Calculated properties

| Compound | Symmetry | Case | experimental value | Method | Remark | Result |
|---|---|---|---|---|---|---|
| AgCdAlTe3 | Cm | - | - | evGW@r2SCAN | - | calculated minimum direct energy gap 1.628 eV |
| Mg2YAsO6 | R3 | 46% unlike-species pairs, R3 ordering | - | DFT-PBEsol | - | atomic volume 10 Å3/atom |
| Sc4ZrFe5 | P4/mmm | - | - | DFT-r2SCAN | doubtful: the cell's symmetry or starting geometry may have kept it from a lower structure | density of states N(E) averaged over approximately E_F ± 0.2 eV 1.338 states/eV per atom |
| MnSnS4 | P2/m | spins alternating (100) planes | - | rev-vdW-DF2 | - | atomic volume 20 Å3/atom |
| Mg2Al2O5 | P63/mmc | - | - | TASK | - | average electron effective mass 0.41 mₑ |
| SnO | Pmn21 | +1.8% shear strain between [001] and [010] | - | HSE06+D3(BJ) | doubtful: the differences between the cells may be largely numerical noise or rounding | average electron effective mass 0.34 mₑ |
| Cu2SiSe3 | Cc | +1.5% biaxial strain parallel to (100) | - | DFT-HSE06 | - | lowest photon energy hν with α ≥ 10 μm⁻¹ 1.887 eV; reflectance R at λ = 589 nm 31.97 %; real part of the complex refractive index at 589 nm 3.432; k at 589 nm 0.732; real part of the complex refractive index at 193 nm 2.372; k at 193 nm 1.427 |
| AlGeTaO6 | P42nm | +3% strain applied along the [001] axis | - | DFT-HSE06 | - | atomic volume 10 Å3/atom |
| ScPd5As | P4/mmm | - | - | DFT-HSE06 | - | atomic volume 16 Å3/atom |
| Sr2YScAg4Zn4 | C2/m | - | - | DFT-PBEsol | - | lowest zone-center optical phonon frequency (negative if imaginary) 52.56 cm⁻¹ |
| silver(I) selenide | Pn-3m | - | Ag2Se (P212121): volume 19.80 Å³/atom (diffraction) | rSCAN | - | atomic volume 30 Å3/atom |
| bismuth orthoniobate | I41/amd | - | - | DFT-HSE06 | - | average electron effective mass 0.49 mₑ |